First-principles data

DFT (PBEsol) run on PbB₄O₇ [Pmn2₁] finished: energy of formation = -2.34 eV per atom [experimental value: formation enthalpy = -2858 kJ/mol (298 K)]
vdW-DF2 run on Th3P4-type Hf₃N₄ finished: bulk modulus = 129 GPa [experimental value: bulk modulus = 227 GPa (cubic (c-Hf3N4))]
MS2 run on chalcopyrite CdSnAs₂ [I4̄2d] finished: isotropic shear modulus = 23.6 GPa, isotropic Young's modulus = 61.6 GPa, isotropic Poisson's ratio = 0.304, elastic constant C11 = 73.5 GPa, elastic constant C12 = 42.3 GPa, elastic constant C13 = 42.2 GPa [experimental value: Young's modulus = 75.3 GPa]
r²SCAN0 run on TaCl₅ [C2/m] finished: lattice constant a = 18.966 Å, lattice constant b = 18.126 Å, lattice constant c = 6.052 Å, cell angle β = 90.63 degrees
r²SCAN+D4 run on Nb3Br8 [R-3m] finished: calculated band gap = 0.59 eV [experimental value: optical gap = 0.37 eV (layer-dimerized low-temperature phase, single crystal, FTIR transmission spectroscopy)]
r²SCAN+rVV10 run on cubic Laves phase LaPt₂ finished: energy of formation = -1.15 eV per atom
r²SCAN+D3 run on NaCeP₂Se₆ [P2₁/c] finished: spin moment of Ce = 1.00 μB
r²SCAN, harmonic run on V2AlC MAX phase [P63/mmc] (remark: the same as without the splitting, since it is a metal in r²SCAN) finished: highest phonon at Γ with LO-TO splitting = 699 cm⁻¹
SCAN run on KIn(TeO₃)₂ [Pnma] finished: lattice constant a = 13.302 Å, lattice constant b = 5.848 Å, lattice constant c = 8.257 Å [experimental value: a = 13.304, b = 5.834, c = 8.251 Å (298 K, diffraction, on the paper's own axes)]
AM05 run on delafossite LaCuO₂ finished: volume = 17.8 Å³ per atom [experimental value: volume = 18.10 Å³/atom (diffraction)]
rev-vdW-DF2 run on tetragonal U₃Si finished: volume = 19.0 Å³ per atom [experimental value: volume = 19.77 Å³/atom (diffraction)]
revPBE run on spinel CdCr₂Se₄ [Fd3̄m] finished: elastic constant C33 = 83.1 GPa, elastic constant C44 = 32.1 GPa, elastic constant C66 = 32.1 GPa
rVV10 run on Rh [Fm-3m] finished: isotropic shear modulus = 142 GPa, isotropic Young's modulus = 357 GPa, isotropic Poisson's ratio = 0.255, elastic constant C11 = 384 GPa, elastic constant C12 = 172 GPa, elastic constant C13 = 172 GPa [experimental value: shear modulus = 149.19 GPa (298 K, average of experimental values), Young's modulus = 372 GPa (fcc), Poisson's ratio = 0.26 (polycrystal, 295 K), C11 = 413 GPa (fcc, 300 K), C12 = 194 GPa (single crystal)]
r²SCANh run on LBO (LiB3O5) [Pna21], on the r2SCAN structure finished: calculated band gap = 8.08 eV [experimental value: band gap = 7.75 eV (298 K, direct)]
r²SCAN0 run on La4Cu6MnS10 [P-1], on the r2SCAN structure finished: calculated band gap = 3.41 eV
r²SCAN0 run on ilmenite FeTiO₃, structure optimized with r2SCAN+U finished: calculated least direct gap = 3.54 eV
r²SCAN-L run on B2 RhGa finished: lattice constant a = 3.025 Å [experimental value: a = 3.01 Å (CsCl type)]
revPBE+D3 run on cotunnite-type SrH₂ [Pnma] finished: volume = 14.3 Å³ per atom [experimental value: volume = 14.93 Å³/atom (293 K, diffraction)]
RPBE run on LiZnPO4 [Cc] (remark: of the electrons alone, at long wavelengths) finished: refractive index = 1.62, birefringence = 0.0109
rev-vdW-DF2 run on kagome-staircase Ni₃V₂O₈ finished: spin moment of Ni = 1.45 μB [experimental value: ordered moment = 2.28 μB (single crystal, for Ni, 0.1 K, single-crystal neutron diffraction)]
HSE06+D3 run on B2 ScRh finished: lattice constant a = 3.153 Å [experimental value: a = 3.206 Å (experimental lattice constant quoted from earlier work)]
vdW-DF3-opt2 run on NaCl-type KBr finished: isotropic shear modulus = 8.99 GPa, isotropic Young's modulus = 22.9 GPa, isotropic Poisson's ratio = 0.275, elastic constant C11 = 43.2 GPa, elastic constant C12 = 3.8 GPa, elastic constant C13 = 3.8 GPa [experimental value: shear modulus = 7.9 GPa (rock salt, single crystal, 300 K, Hill average of single-crystal constants, ultrasonic pulse), Young's modulus = 27 GPa, Poisson's ratio = 0.275 (rock salt, 300 K, Hill average of single-crystal constants, ultrasonic pulse), C11 = 33.3 GPa (single crystal, 298 K), C12 = 5.6 GPa (single crystal, extrapolated to 0 K)]
DFT (PBE) run on BaFeF₄ [Cmc2₁] (remark: in its own antiferromagnetic order) finished: net moment = 0.00 μB per atom
DFT (r2SCAN) run on RbSn₂Br₅ [I4/mcm] finished: lattice constant a = 8.490 Å, lattice constant c = 15.003 Å [experimental value: a = 8.433, c = 14.735 Å (tetragonal, (NH4)Pb2Br5 type, 295 K, neutron powder diffraction)]
RPBE run on VCl₃ [R3̄] (remark: it relaxed far from the starting structure) finished: volume = 31.5 Å³ per atom [experimental value: volume = 22.62 Å³/atom (diffraction)]
G0W0 from PBE run on cubic CsPbCl3 [Pm-3m], on the r2SCAN+rVV10 structure finished: calculated band gap = 3.51 eV
PBE0 run on Cs3As [P63cm] finished: energy of formation = -0.31 eV per atom
rVV10 run on D024 ZrPd₃ [P6₃/mmc] finished: energy of formation = -0.81 eV per atom [experimental value: formation enthalpy = -337.6 kJ/mol (powder, direct synthesis calorimetry)]
vdW-DF2 run on beta-Ga₂Se₃ finished: lattice constant a = 6.983 Å, lattice constant b = 12.250 Å, lattice constant c = 6.970 Å, cell angle β = 108.77 degrees [experimental value: a = 6.661, b = 11.652, c = 6.649 Å (X-ray powder diffraction, on the paper's own axes)]
optB88-vdW run on B2 TiRu finished: energy of formation = -0.78 eV per atom [experimental value: formation enthalpy = -154 kJ/mol (calorimetry)]
revPBE+D3 run on wolframite InTaO₄ finished: elastic constant C33 = 284 GPa, elastic constant C44 = 73.4 GPa, elastic constant C66 = 67.1 GPa
r²SCAN0 run on Heusler Mn₂VGa [Fm3̄m] finished: volume = 15.3 Å³ per atom [experimental value: volume = 14.15 Å³/atom (diffraction)]